Calculated properties

Task: estimate the DFT-PBE result for CsFeSe$_2$ in Immm (AFM, alternating (001) planes).
Answer: magnetization M 0.00 μB/atom

Task: estimate the DFT-PBE result for Ta$_7$TiC$_8$ in Pmmm (biaxially strained by +0.8% in the (001) plane).
Answer: density of states N(E) averaged over approximately E$_F$ ± 0.4 eV 0.316 states/eV per atom, strain-induced change in total energy 2.905 meV atom⁻¹ and mean in-plane stress σ$_∥$ (positive = tensile) 5.287 GPa

Task: estimate the PET-OMat-S (machine-learned potential) result for Au$_6$GaSi$_2$ in P$\bar{6}$2m.
Answer: volume per atom 17.3 Å³/atom

Q: What does DFT-PBE give for PbZnSe$_2$ in P3m1 (1 GPa)?
A: The volume per atom is 30.0 Å³/atom.

Q: What does DFT-PBEsol give for MgHgZnTe$_3$ in Cm?
A: The formation enthalpy is -0.43 eV atom⁻¹.

Task: estimate the HSE06@PBE result for CsAuC$_2$N$_2$ in R$\bar{3}$.
Answer: computed smallest direct gap 4.312 eV

Task: estimate the PET-MAD-S 1.6 (machine-learned potential) result for WN in P6$_3$mc.
Answer: bulk modulus B$_0$ 261 GPa
When WN (P-6m2) is measured, the bulk modulus is 342 GPa (powder, hydrostatic volume compression).

Task: estimate the MACE-MPA-0 (machine-learned potential) result for CoSc$_2$SnO$_6$ in P$\bar{6}$m2.
Answer: bulk modulus B$_0$ 153 GPa

Task: estimate the PBEsol+U result for ordered ZnS$_{0.5}$Se$_{0.5}$ in P$\bar{4}$m2.
Answer: frequency of the lowest Γ-point optical mode (negative values denote imaginary frequencies) 78.59 1/cm

Task: estimate the AM05 result for cubic SrNbO$_3$.
Answer: density of states N(E) averaged over approximately E$_F$ ± 0.2 eV 0.233 states/eV per atom

Q: What does PBE+D3 give for SnGeSi4N8 in Pm (-1.2% uniaxial strain along [100])?
A: The average electron effective mass is 0.47 m₀.

Task: estimate the DFT (LDA) result for Bi$_2$FeAlO$_6$ in R3 (remark: not the ground state; doubtful).
Answer: direction-averaged hole mass m$_h$ (harmonic mean) 4.946 m₀

Task: estimate the DFT-PBEsol result for Ga$_2$SbF in R$\bar{3}$m.
Answer: density of states N(E) averaged over approximately E$_F$ ± 0.2 eV 0.201 states/eV per atom and Fermi-surface average of v$_F$ 8.690 10⁵ m/s

Task: estimate the DFT (r2SCAN) result for AuAg$_9$In$_2$ in Cmmm (6 GPa).
Answer: volume per atom 17.1 Å³/atom

Task: estimate the PET-OMat-S (machine-learned potential) result for D022 TaNi3 in I4/mmm.
Answer: formation enthalpy -0.35 eV atom⁻¹

Task: estimate the rigid-ion Morse (force field) result for MgZnSc$_4$O$_8$ in F$\bar{4}$3m (under uniaxial strain of -1.2% in the [001] direction).
Answer: volume per atom 11.9 Å³/atom

Task: estimate the DFT-PBEsol result for Re$_2$ZnAl in P4/mmm.
Answer: ρ$_{calc}$ 13.54 g/cm³, average nearest-neighbor distance 2.648 Å, length of lattice vector a 2.648 Å, cell parameter along the c axis 8.130 Å and Re-site bond length averaged over the 12 nearest neighbours 2.725 Å

Task: estimate the optB88-vdW result for TaWSe$_4$ in P$\bar{6}$m2 (under uniaxial strain of +2% in the [11$\bar{2}$0] direction).
Answer: density of states N(E) averaged over approximately E$_F$ ± 0.2 eV 0.437 states/eV per atom

Q: What does DFT-PBE give for ScGaN2 in P3m1 (+2% biaxial strain in the (11-20) plane, other dimensions held)?
A: The frequency of the lowest Γ-point optical mode (negative values denote imaginary frequencies) is 142.5 1/cm, the mean high-frequency relative permittivity is 6.740 and the long-wavelength refractive index n$_∞$ averaged over polarisation directions is 2.596.

Q: What does PBE+D3(BJ) give for VPBr in P$\bar{6}$m2 (remark: doubtful)?
A: The density of states N(E) averaged over approximately E$_F$ ± 0.2 eV is 0.610 states/eV per atom.

Task: estimate the DFT-PBE result for L12 Pt$_3$Zn in Pm$\bar{3}$m.
Answer: density of states N(E) averaged over approximately E$_F$ ± 0.2 eV 0.975 states/eV per atom, VRH shear modulus G 69.27 GPa, Hill-averaged Young's modulus 187.5 GPa, elastic stiffness coefficient c$_{11}$ 271.7 GPa, elastic stiffness coefficient c$_{12}$ 183.6 GPa and elastic stiffness coefficient c$_{44}$ 93.81 GPa

Q: What does DFT-PBEsol give for Fe$_2$CoPd in P4/mmm (biaxially strained by -3% in the (001) plane)?
A: The magnetization M is 1.88 μB/atom.

Task: estimate the DFT-PBEsol result for ordered Sn$_{0.0625}$Ge$_{0.0625}$Si$_{0.875}$ in P$\bar{4}$2m.
Answer: formation enthalpy 0.04 eV atom⁻¹

Task: estimate the DFT-PBEsol result for PdPt$_2$Si$_3$ in P4mm (constrained to the PdNi$_2$Si$_3$ lattice) (remark: doubtful).
Answer: density of states N(E) averaged over approximately E$_F$ ± 0.4 eV 0.131 states/eV per atom